First-principles data

We ran PBE on NdFe2SiC (Cmcm) (remark: 4f moments left out) and found that its maximum atomic magnetic moment μ<sub>max</sub> is 0.75 Bohr magnetons, its magnetic polarization J is 0.00 T, its absolute DOS spin polarization at E<sub>F</sub> is 0.0 % and its energy advantage of parallel spin alignment over the best alternative arrangement is -7 meV per magnetic atom.
We ran r2SCAN on AcNbO<sub>4</sub> (#88) and found that its ρ<sub>calc</sub> is 6.94 g/cm^3, its energy relative to competing phases is -105 meV/atom and its crystal binding energy relative to isolated atoms is 6.98 eV/atom.
When Zr3Rh2IrBi3 (Imm2) is calculated with r²SCAN+rVV10, the average volume per atom is 21.8 Å³ per atom.
When CdMnO<sub>2</sub> (#12) is calculated with PBE0, the E<sub>g</sub> (PBE0) is 1.85 eV.
When SnBaK₂Se₄ (I4̄2m) is calculated with r2SCAN, the magnetization M is 0.00 Bohr magnetons per atom.
When TbMg6Ru (P4/mmm) is calculated with r2SCAN, the average volume per atom is 21.6 Å³ per atom.
We ran r²SCAN+U on BiCoO(AsO4) (P-1) and found that its formation enthalpy is -1.48 eV/atom.
We ran HSE06 on Cs3Mg2F7 (I4/mmm) and found that its calculated band gap E<sub>g</sub> is 8.61 eV.
When Mn2FeSi (I-4m2) is calculated with r2SCAN, the average volume per atom is 11.9 Å³ per atom.
We ran PBE on A15 V<sub>3</sub>Sb (#223) and found that its bulk modulus is 174 GPa.
Experimentally, Cd0.5Ca0.5O (alloy, Fm-3m) has an optical gap of 2.83 eV. We ran HSE06 on CaCdO<sub>2</sub> (#65) and found that its calculated E<sub>g</sub>^dir is 3.28 eV, its ρ<sub>calc</sub> is 5.73 g/cm^3 and its energy relative to competing phases is -1 meV/atom.
We ran PBE on Cs2MgPb4 (Imm2) and found that its average volume per atom is 53.1 Å³ per atom.